Simulation summary

With DFT (r2SCAN), we obtain for Ti3O3N2 in Cm a static dielectric constant of 38.7.
With DFT (r2SCAN), we obtain for calcium pentafluoroaluminate in P21/c, monoclinic a static dielectric constant of 6.0.
With DFT (r2SCAN), we obtain for tin(IV) sulfite in P21/c, monoclinic a static dielectric constant of 7.5.
With DFT (r2SCAN), we obtain for Mg3As2 in Ia-3 a static dielectric constant of 11.7.
Calculations on AgCrF6 in P-1, triclinic with r²SCAN+U and HSE06 yield a static dielectric constant of 7.0.
With r²SCAN+U and HSE06, we obtain for GeWF6 in R-3, rhombohedral (remark: has imaginary modes) a static dielectric constant of 33.8.
Calculations on CaZrN2 in R-3m with DFT (r2SCAN) yield a static dielectric constant of 77.7.
Calculations on CaB5O7F3 in Cmc21, orthorhombic with DFT (r2SCAN) yield a static dielectric constant of 5.4.
With r²SCAN+U and HSE06, we obtain for Mg2Co3O8 in P-1, triclinic a static dielectric constant of 12.0.
Calculations on barium yttrium oxide in Pnma, orthorhombic with DFT (r2SCAN) yield a static dielectric constant of 17.9.
Calculations on WMo3Se8 in P-6m2 with r²SCAN and r²SCAN+rVV10 yield a static dielectric constant of 12.9.
Calculations on MgCr2O6 in Amm2, orthorhombic with r²SCAN+U and HSE06 yield a static dielectric constant of 5.9.
With r²SCAN and r²SCAN+rVV10, we obtain for BaLaAuS3 in Cmcm, orthorhombic a static dielectric constant of 18.7.
Calculations on YCrO3 in Pnma with r²SCAN+U and HSE06 yield a static dielectric constant of 15.9. As measured, it has a static permittivity of 21.7 (polycrystal, impedance spectroscopy).
Calculations on Hf2TiS6 in C2/m with r²SCAN and r²SCAN+rVV10 yield a static dielectric constant of 95.8.
Calculations on Bi6FeNb3O18 in P1 with r²SCAN+U and HSE06 yield a static dielectric constant of 60.1.
With r²SCAN+U and HSE06, we obtain for lithium manganese orthosilicate in Pnma, orthorhombic a static dielectric constant of 6.4.
With r²SCAN+U and HSE06, we obtain for ZnCr2SnO6 in R3 a static dielectric constant of 11.9.
With r²SCAN+rVV10 and HSE06, we obtain for Pd(AsF6)2 in P-1, triclinic a static dielectric constant of 4.4.
With DFT (r2SCAN), we obtain for ZnC4O4·2H2O in C2/c, monoclinic a static dielectric constant of 5.6.
With DFT (r2SCAN), we obtain for Mg2CdO3 in P-3m1, trigonal a static dielectric constant of 13.0.
Calculations on MoTe2O7 in P21/c, monoclinic with DFT (r2SCAN) yield a static dielectric constant of 16.1.
With r²SCAN+U and HSE06, we obtain for FeAl2SnO6 in P1, triclinic a static dielectric constant of 12.0.
With r²SCAN and HSE06, we obtain for AgCuF3 in P-1 a static dielectric constant of 7.8.
With DFT (r2SCAN), we obtain for AgBC4N4 in P-43m a static dielectric constant of 3.1.
Calculations on ordered inverse spinel magnesium indium oxide in P4122, tetragonal with DFT (r2SCAN) yield a static dielectric constant of 10.2.
Calculations on ZnMoO4 in C2/m with DFT (r2SCAN) yield a static dielectric constant of 9.7. As measured, ZnMoO4 (P-1) has a static permittivity of 8.67 (ceramic, microwave frequency).
Calculations on rhombohedral perovskite lanthanum chromium oxide with r²SCAN+U and HSE06 yield a static dielectric constant of 24.6.
Calculations on calcium metatantalate in C2/m, monoclinic with DFT (r2SCAN) yield a static dielectric constant of 12.8. As measured, CaTa2O6 (phase not stated) has a static permittivity of 21.2 (microwave dielectric ceramic).
With DFT (r2SCAN), we obtain for BaInAlF6 in P3m1, trigonal a static dielectric constant of 21.8.
Calculations on MgZnSi2P4 in I-4 with DFT (r2SCAN) yield a static dielectric constant of 10.7.
With r²SCAN and HSE06, we obtain for Ca2N2Se in P-1 a static dielectric constant of 12.4.